First-principles data

MgS (P6₃mc), V_{Mg}⁰ center (site 3 of 4), 64-atom supercell, S-rich conditions; PBE (remark: doubtful: it includes the strain energy of another functional's geometry); ΔEf: 2.88 eV
ScZnInO₄ (R3m); PBEsol; electron band mass: 0.25 m_e
tetragonal ZrO₂, V_{Zr}⁰ center, 24-atom supercell, O-rich conditions; r2SCAN+rVV10; ΔEf: 5.74 eV
TiAl(112̄0) (P6̄m2), slab thickness = 5.7 Å; PBE; electron work function: 3.54 eV
CoNiGeSi (P4mm); PET-OMat-S (machine-learned potential); C44: 95.30 GPa
N-phase NaNbO₃; PBE0@PBE; calculated Eg^dir: 5.266 eV; vs measured: NaNbO3 (Pbcm): smallest direct gap = 4.45 eV (295 K, spectroscopic ellipsometry)
ordered Ge₀.₅Si₀.₅O₂(010) (Cmmm), slab thickness = 12.3 Å; PBEsol; mean NN distance: 1.796 angstrom; geometric slab thickness excluding atomic radii: 11.62 angstrom; shortest interatomic distance: 1.698 angstrom
Ni₂Al₅(100) (C2/m), slab thickness = 8.9 Å; r2SCAN+rVV10 (remark: doubtful: it includes the strain energy of another functional's geometry); specific surface energy: 1.37 J/m2
Ta₄NbWC₂N₄ (Imm2); PET-OMAD-S (machine-learned potential); VRH shear modulus G: 172.9 GPa; polycrystalline Young's modulus (Hill): 435.8 GPa; maximum zone-centre vibrational frequency of the computational cell: 756.2 cm⁻¹; energy relative to the composition-weighted average of Ta₂NbCN₂ and Ta₂WCN₂ in their Amm2 forms: -5.095 meV atom⁻¹; polycrystalline Poisson's ratio ν (Hill average): 0.260; speed of sound (longitudinal, polycrystalline): 6.363 km/s
ScAg₂, slab model of the (100) surface, thickness ≈ 7 Å, Hg substituted for the outermost Ag; PBE+SOC; electronic DOS in a window of about ±0.2 eV centered on the Fermi energy: 0.760 states/eV per atom
NiPS₃ (C2/m); LDA (remark: not the ground state); electronic DOS in a window of about ±0.2 eV centered on the Fermi energy: 0.620 states/eV per atom; spin polarization near EF: 3.86 %; maximum local spin moment: 0.880 μ_B; vs measured: ordered moment = 1.05 μB (for Ni, by neutron diffraction)
ordered Si₀.₈₇₅Ge₀.₁₂₅ (P4̄3m); r²SCAN; calculated electronic band gap: 0.60 eV
ordered Zr₀.₅Ti₀.₅Si (Pmn2₁); PBEsol; electronic DOS in a window of about ±0.4 eV centered on the Fermi energy: 0.369 states/eV per atom
InGa3Se4 (P21/m); PET-OMAD-S+D3(BJ) (machine-learned potential); bulk modulus B: 37 GPa
NbMoSSe₃ (P3m1), As_{S} center (next to 3 Nb), 1 out of 6; PBE+rVV10L; electronic DOS in a window of about ±0.4 eV centered on the Fermi energy: 0.391 states/eV per atom
CdZnTeSe (Pmm2); MACE-MPA-0+D3(BJ) (machine-learned potential); average volume per atom: 28.6 Å³ per atom